DFT results

We ran r²SCAN on silver orthoperiodate [#167] and found that its cohesive energy is 2.99 eV per atom.
When TmAu2 (I4/mmm) is measured, the volume is 19.69 Å³/atom (diffraction). When TmAu2 [I4/mmm] is calculated with r²SCAN+rVV10, the volume is 19.6 Å³/atom.
In the lab, Na2Ga2GeS6 (Fdd2) shows a band gap of 3.1 eV (orthorhombic). When Na2Ga2GeS6 [#43] (on the r2SCAN structure) is calculated with QSGW with the vertex, the calculated least direct gap is 4.84 eV.
Experimentally, Rb2O (Fm-3m) has a volume of 25.52 Å³/atom (diffraction). We ran B3LYP on antifluorite rubidium oxide [#225] and found that its volume is 27.1 Å³/atom.
As measured, CuCl (F-43m) has a shear modulus of 8.9 GPa, a Young's modulus of 24.8 GPa, a Poisson's ratio of 0.396 (zincblende, Hill average from single-crystal stiffnesses, ultrasonic pulse), a C11 of 47 GPa (sphalerite, 300 K) and a C12 of 36.3 GPa (cubic, single crystal, 298 K). When zinc-blende CuCl [F-43m] is calculated with vdW-DF-cx, the isotropic shear modulus is 7.69 GPa, the isotropic Young's modulus is 22.1 GPa, the isotropic Poisson's ratio is 0.438, the elastic constant C11 is 65.8 GPa, the elastic constant C12 is 56.2 GPa and the elastic constant C13 is 56.2 GPa.
As measured, PbS (Fm-3m) has an electronic permittivity of 17 (298 K). When galena (lead sulfide) is calculated with B3LYP, the electronic permittivity is 11.8.
Experimentally, YN (Fm-3m) has a formation enthalpy of -71.5 kcal/mol (fcc, 298 K). When B1 yttrium nitride is calculated with optB86b-vdW, the energy of formation is -1.94 eV/atom.
In the lab, Sr2(VO)3(SeO3)5 (Pnma) shows a volume of 14.57 Å³/atom (293 K, diffraction). We ran r²SCAN+D4 on Sr2(VO)3(SeO3)5 [#62] and found that its volume is 14.3 Å³/atom.